* cubic Pt<sub>2</sub>MnGa (space group Fm-3m): PBE average DOS within approximately ±0.2 eV of the Fermi level 0.515 states/eV per atom, ⟨v<sub>F</sub>⟩ 6.303 10⁵ m/s, near-E<sub>F</sub> spin polarization -16.92 %, max. atomic spin moment m<sub>s</sub> 3.768 μB
* tetragonal Al<sub>2</sub>NP (space group P-4m2): PBE (remark: without LO-TO splitting) highest Γ-point phonon frequency 508 cm^-1
* cubic NaCaNbBiO<sub>6</sub> (space group F-43m): PBEsol volume per atom 14.1 Å³ per atom
* tetragonal TiHf<sub>2</sub>C<sub>2</sub>N (space group I4mm), -3% uniaxial strain along [110]: PBEsol unit cell dimension a 3.126 angstrom, cell parameter along the c axis 13.56 angstrom, theoretical density 11.11 g cm⁻³, ⟨d<sub>NN</sub>⟩ 2.171 angstrom, minimum first-shell coordination distance d<sub>min</sub> of N 2.171 angstrom, distance from nitrogen to the furthest atom in its first coordination sphere 2.345 angstrom
* cubic ScN (scandium nitride) (space group Fm-3m), on the lattice of InN: PET-OMat-S (machine-learned potential) bulk modulus B 112 GPa; vs experimental value: ScN (Fm-3m): bulk modulus 221 GPa (powder, synchrotron XRD in a diamond anvil cell to 53.9 GPa)
* trigonal Hf<sub>5</sub>S<sub>2</sub>Se<sub>8</sub> (space group P-3m1), -1.5% biaxial strain in the (0001) plane: PET-OMat-S+D3(BJ) (machine-learned potential) E<sub>strain</sub> 4.774 meV atom⁻¹, direction-averaged in-plane stress σ<sub>ip</sub> (positive for tension) -2.152 GPa
* tetragonal InBN<sub>2</sub> (space group P-4m2): PBE0 calculated band-gap energy 2.57 eV
* 1T-titanium diselenide (space group P-3m1), -0.75% biaxial strain in the (0001) plane: PBE+D3(BJ) lowest ω<sub>opt</sub>(Γ) (< 0 if imaginary) 140.5 cm^-1
* NiFe (space group Cm), +1% biaxial strain in the (001) plane: PBE distance from iron to the furthest atom in its first coordination sphere 2.593 angstrom, lattice strain Δd/d<sub>0</sub> of the (001) planes -1.102 %
* MoW3Se8, sheet: LDA E<sub>vac</sub> − E<sub>CBM</sub> 3.81 eV
* MgZn2O3 (space group P3m1): GLLB-SC conduction-band effective mass 0.34 m0
* Ba2ZrTiO6 (space group Pmm2), +1% biaxial strain in the (010) plane: rigid-ion Morse (force field) (remark: doubtful) E<sub>strain</sub> 2.764 meV atom⁻¹, direction-averaged in-plane stress σ<sub>ip</sub> (positive for tension) 3.128 GPa